[HSE06] KAgCl3 (C2/c, no. 15): calculated E_gap = 0.0 eV
[HSE03] Co6HfZrTiSi6 (Fmm2, no. 42): calculated E_gap = 0.0 eV
[r2SCAN] NaAgTa2N4 (P1, no. 1): calculated E_gap = 1.9 eV
[r2SCAN] ordered In0.2Ga0.8As0.6Sb0.4 (Imm2, no. 44) (remark: doubtful: the gap is so narrow that the bands may be crossed or inverted): calculated E_gap = 0.1 eV
[PBEsol+SOC] Nb2MoCo (P4/mmm): calculated E_gap = 0.0 eV
[rMS-RPBEl] Mg4Au3Ge (R-3m, no. 166): calculated E_gap = 0.0 eV
[HSE06] cubic KTaO3, +1% (110) biaxial strain, out-of-plane dimension fixed: calculated E_gap = 3.4 eV [measured: unstrained KTaO3 (Pm-3m): band gap = 3.5 eV (powder, diffuse reflectance)]
[B3PW91] In6AlGaPtO8 (F-43m, no. 216): calculated E_gap = 2.1 eV
[HISS] AlTa2W8 (C2/m, no. 12): calculated E_gap = 0.0 eV
[HSE06] MnAs2O6 (P-31m, no. 162), parallel spin configuration: calculated E_gap = 2.8 eV
[B1WC] Al2GeS (I-42d, no. 122), 2 GPa: calculated E_gap = 1.8 eV
[GW (G0W0 from HSE06)] 1T-HfS2: calculated E_gap = 2.3 eV [measured: band gap = 1.96 eV]
[GW (G0W0 from PBE)] C14H10Br2 (P21/c, no. 14), 1.5 GPa: calculated E_gap = 5.5 eV
[LDA] CaB2Se4 (Cccm, no. 66): calculated E_gap = 1.4 eV
[SCAN] Ta2Sn3S6Se4 (P3m1): calculated E_gap = 0.0 eV
[HSE06] Ca2Sn3O8 (C2/m, no. 12): calculated E_gap = 4.3 eV
[PBEsol+D3(BJ)] CSe2 (Pa-3), at 1 GPa: calculated E_gap = 2.5 eV
[B3LYP] Sn3O4 (P21/c, no. 14), uniaxially strained by +1.5% along [001]: calculated E_gap = 3.0 eV [measured: Sn3O4 (P21/c): band gap = 2.46 eV (powder, nanostructure, UV-vis diffuse reflectance)]
[HSE06] ordered NaSi0.75Ge0.25 (Pmm2, no. 25): calculated E_gap = 0.0 eV
[rVV10] C8H5NiS5 (P21, no. 4), 6 GPa: calculated E_gap = 0.0 eV
[HSE06] ordered Zr2CTe0.5Se0.5 (P-6m2, no. 187): calculated E_gap = 0.0 eV
[TM] TlSe-type In0.5Ga0.5Te, uniaxially strained by +2% along [100]: calculated E_gap = 0.0 eV
[PBEsol+D3(BJ)] Bi2Te3 (P-3m1, no. 164), ε_biax = +2% in the (0001) plane: calculated E_gap = 0.4 eV [measured: unstrained Bi2Te3 (R-3m): band gap = 0.13 eV (298 K)]
[MGGAC] Cu3NbSeTe3 (R3m, no. 160): calculated E_gap = 1.1 eV